Computed values

r²SCAN run on Nb3Ir3SnGeSi2 (Pm) finished: ΔEf = -0.39 eV per atom
RPBE run on TaNbTi2Si4 (Pmmm), at 2.5 GPa finished: D(E) averaged from about 0.2 eV below to about 0.2 eV above EF = 0.537 states/eV per atom
r²SCAN run on Li6O2ClBr (P4/mmm), -1% biaxial strain in the (001) plane (remark: doubtful) finished: direction-averaged hole mass mh (harmonic mean) = 1.162 mₑ
r²SCAN run on Li2SO4 (Fddd) finished: min. optical phonon freq. at Γ (imag. as negative) = -123.1 cm-1, average high-frequency dielectric constant = 2.430, long-wavelength index of refraction (isotropic average) = 1.559; vs measured: Li2SO4 (P21/c): refractive index = 1.465 (at 589 nm, sodium D line)
GFN1-xTB (tight binding) run on Si2CGe (P3m1), +4.5% shear strain between [11-20] and [1-100] finished: computed energy band gap = 0.00 eV
GGA-PBEsol run on Sc4InN5 (C2/m), -1% uniaxial strain along [100] finished: longest Sc bond length in the first coordination shell = 2.269 Å, mean ε_trans = 0.207 %
r2SCAN+D3(BJ) run on MoSeTe (P-6m2), -4.5% biaxial strain in the (0001) plane finished: cell volume per atom = 21.3 Å³ per atom
GGA-PBE run on In3PSb2 (Fmm2) (remark: doubtful: the cell's symmetry or starting geometry may have kept it from a lower structure) finished: cell volume per atom = 26.6 Å³ per atom